C14H10F2O4S2 (P-1): theory against experiment

### Volume
| source | value | notes |
|---|---|---|
| r²SCAN+rVV10 | 10.3 Å³/atom | calculated |
| measured | 11.00 Å³/atom | 100 K, diffraction |